Simulation summary

When monoclinic Ta12Pt2AgAl (P2/m) is calculated with MACE-MPA-0 (machine-learned potential), the volume per atom is 17 Å³/atom.
We ran PET-OMAD-S (machine-learned potential) on stephanite (Ag5SbS4) (under biaxial strain of -1% in the (010) plane) and found that its volume per atom is 20 Å³/atom. Experimentally, unstrained Ag5SbS4 (Cmc21) has a volume of 20.80 Å³/atom (diffraction).
When orthorhombic BaPbSn2O6 (Amm2) is calculated with MACE-MPA-0 (machine-learned potential) (remark: without LO-TO splitting), the ω_max(Γ) is 631 cm^-1.
We ran SevenNet-l3i5+D3(BJ) (machine-learned potential) on 2H-WSe2 (P63/mmc) (+1% uniaxial strain along [1-100]) and found that its E_strained − E_unstrained is 0.759 meV atom⁻¹ and its longitudinal stress in uniaxial tension (+) or compression (−) is 1.223 GPa.
We ran RPBE on wurtzite BP (under biaxial strain of -0.5% in the (0001) plane) and found that its electron band mass is 0.35 m0. Experiment gives unstrained BP (zincblende, F-43m) an electron mass of 0.67 m_e (300 K).
When tetragonal ordered PbHf0.5Ti0.5O3 (P4mm) is calculated with HSEsol, the calculated energy gap is 3.0 eV.
We ran DFT (r2SCAN) on fcc Ag and found that its density of states within about 0.2 eV of the Fermi energy is 0.257 states/eV per atom, its mean Fermi speed is 14.73 10⁵ m/s, its isotropic shear modulus μ (Hill approximation) is 29.54 GPa, its Young's modulus (Voigt–Reuss–Hill average) is 80.91 GPa, its elastic tensor component C11 is 124.1 GPa and its elastic tensor component C12 is 92.88 GPa. When Ag (Fm-3m) is measured, the shear modulus is 29 GPa (fcc), the Young's modulus is 83 GPa (bulk reference value), the C11 is 119 GPa (single crystal) and the C12 is 93 GPa (single crystal, 300 K).
We ran PET-OMat-S (machine-learned potential) on cubic ordered In0.75Ga0.25P (P-43m) (same cell size and shape as In3GaAs4) and found that its isotropic shear modulus μ (Hill approximation) is 30.51 GPa, its Young's modulus (Voigt–Reuss–Hill average) is 69.67 GPa, its elastic tensor component C11 is 62.52 GPa, its elastic tensor component C12 is 17.37 GPa, its elastic tensor component C44 is 37.32 GPa and its isotropic Poisson ratio (VRH) is 0.142.
When hexagonal Au2Ag (P6_3/mmc) is calculated with DFT (PBEsol), the density of states within about 0.2 eV of the Fermi energy is 0.254 states/eV per atom.
When monoclinic ordered Si0.5Ge0.375Sn0.125 (Pm) (under biaxial strain of +1.5% in the (100) plane) is calculated with DFT (PBE), the d_max from Sn to its first coordination shell is 2.650 Å and the lattice strain perpendicular to the (100) planes is -0.416 %.
When CdHgTe2 (Pmc21) (+1.2% uniaxial strain along [100]) is calculated with PET-OMAD-S (machine-learned potential), the volume per atom is 35 Å³/atom.
When monoclinic ordered Sc0.4In0.2Al0.4N (C2/m) (under biaxial strain of -1% in the (010) plane) is calculated with DFT (PBEsol), the electron band mass is 0.55 m0.